| crystal | space group | system | functional | remark | result | measured |
|---|---|---|---|---|---|---|
| FeCuSi4 | R-3m | - | DFT-PBEsol | - | density of electronic states g(E) within roughly 0.2 eV on either side of the Fermi level 0.345 states/eV per atom | - |
| AlW2Mo3 | Pm | +2% biaxial strain in the (100) plane | EAM (force field) | - | cell volume per atom 16.6 Å³/atom | - |
| ordered W0.5Mo0.5O3 | - | two-dimensional (2D) nanosheet, uniaxially strained by +0.5% along a shortest lattice vector | rev-vdW-DF2 | doubtful | IP 8.18 eV | - |
| trigonal TiSi3O8 | P3 | under 1.5 GPa pressure | DFT-PBEsol | doubtful | average electron effective mass 3.49 m0 | - |
| BaZr2O5 | C2/m | - | rigid-ion Morse (force field) | without LO-TO splitting | top zone-centre optical mode 911 cm-1 | - |
| trigonal TaSiC2 | P3m1 | P3m1 ordered phase, 38% dissimilar pairs | RPBE | doubtful: it includes the strain energy of another functional's geometry | energy difference ΔE with respect to the P63mc ordered configuration -43.07 meV per atom | - |
| tetragonal CdKSb | P4/nmm | ε_biax = +3% in the (001) plane, all other strains zero | WC | - | min. optical phonon freq. at Γ (imag. as negative) 38.35 cm-1 | - |
| orthorhombic ordered RuP0.5As0.5 | Pmc2_1 | - | TPSS | - | density of electronic states g(E) within roughly 0.2 eV on either side of the Fermi level 0.531 states/eV per atom | - |
| trigonal GaInBN3 | P3m1 | - | DFT-PBEsol | - | harmonic mean of the directional hole effective masses 0.405 m0 | - |
| rhombohedral ordered Ti0.5Zr0.5C | R-3m | - | DFT-PBEsol | - | cell volume per atom 11.3 Å³/atom | - |
| cubic CoRh | Pm-3m | - | DFT-PBE | - | density of electronic states g(E) within roughly 0.2 eV on either side of the Fermi level 1.422 states/eV per atom; average Fermi velocity 3.128 10⁵ m/s; spin polarisation near the Fermi level -76.71 %; max. atomic spin moment m_s 2.152 μ_B | - |
| trigonal Pb3Ge2Si | P3m1 | - | DFT-PBE | - | density of electronic states g(E) within roughly 0.2 eV on either side of the Fermi level 0.156 states/eV per atom | - |
| rhombohedral ordered Zr0.5Ti0.5N | R-3m | under 10 GPa pressure | PBE+SOC | - | density of electronic states g(E) within roughly 0.2 eV on either side of the Fermi level 0.381 states/eV per atom | - |
| trigonal Mg3As2 | - | - | DFT-PBEsol | - | cell volume per atom 21.0 Å³/atom | Mg3As2 (Pn-3m): volume = 22.70 Å³/atom (diffraction) |
| tetragonal NbNO | I4_1md | - | PET-MAD-S 1.6 (machine-learned potential) | - | cell volume per atom 13.1 Å³/atom | NbNO (P21/c): volume = 10.65 Å³/atom (diffraction) |
| monoclinic In5Ag4Au3 | Cm | - | optB88-vdW | - | cell volume per atom 21.1 Å³/atom | - |
| rhombohedral BiLi2SbS6 | R-3 | - | PET-OMat-S (machine-learned potential) | without LO-TO splitting | top zone-centre optical mode 299 cm-1 | - |
| cubic ordered AlP0.5As0.5 | F-43m | - | DFT-PBEsol | - | formation energy from the elements -0.50 eV atom⁻¹ | - |
| SnSi3 | P3m1 | +3.6% uniaxial strain along [1-100] | DFT (r2SCAN) | without LO-TO splitting | top zone-centre optical mode 462 cm-1 | - |
| tetragonal Al4Au4ZrBa | P4mm | under 2 GPa pressure | MACE-MPA-0 (machine-learned potential) | - | cell volume per atom 20.3 Å³/atom | - |
| trigonal WNbS2Se2 | P3m1 | -1.6% equibiaxial strain in (0001) | PBE+D3(BJ) | - | cell volume per atom 18.7 Å³/atom | - |
| KAsTe2 | P4/mbm | - | PET-MAD-S 1.6 (machine-learned potential) | - | bulk modulus K 17 GPa | - |
| monoclinic ordered MnSe0.5Te0.5 | P2/m | +1.5% uniaxial strain parallel to [001] | PBEsol+U | - | net magnetization 0.00 Bohr magnetons per atom | - |
| Ca3Ga8 | Immm | -1% biaxial strain in the (001) plane | DFT (r2SCAN) | - | density of electronic states g(E) within roughly 0.4 eV on either side of the Fermi level 0.308 states/eV per atom; energy difference ΔE with respect to the unstrained lattice 1.781 meV per atom; mean biaxial stress (tension positive) -1.378 GPa | - |
| LiTl2Bi3Se6 | C2/m | -1.5% biaxial strain in the (010) plane | RPBE | - | calculated band gap 0.47 eV | - |
| Zr2CB | P4/mmm | - | DFT (r2SCAN) | - | stiffness matrix element C13 90.94 GPa; stiffness matrix element C33 400.0 GPa; stiffness matrix element C44 109.5 GPa; Poisson's ratio (Voigt–Reuss–Hill average) 0.235; polycrystalline longitudinal sound velocity 7.636 km s⁻¹; shear sound speed (polycrystalline) 4.493 km s⁻¹ | - |
| zinc-blende SiGe | F-43m | +1.12% shear strain between [110] and [001] | AM05 | - | energy difference ΔE with respect to the unstrained lattice 0.625 meV per atom; tangential stress 0.819 GPa | - |
| monoclinic AuV4O10 | C2/m | - | PBE+U | - | cell parameter a 20.37 Å; b 3.675 Å; c lattice constant 9.940 Å; β angle of the conventional unit cell 95.00 ° | - |
| MnPtCo2 | P4mm | - | PET-OMat-S (machine-learned potential) | - | formation energy from the elements -0.06 eV atom⁻¹ | - |
| rock-salt InN | - | - | DFT-PBE | without LO-TO splitting | top zone-centre optical mode 251 cm-1 | InN (F-43m): highest zone-centre phonon = 457 cm⁻¹ (film, Raman scattering) |
| ReMoSe4 | Pmma | at 2 GPa | rVV10 | - | cell volume per atom 20.3 Å³/atom | - |
| wurtzite MgTe | P63mc | - | hybrid DFT (HSE06) | - | calculated band gap 3.13 eV | band gap = 3.49 eV (β, wurtzite, direct) |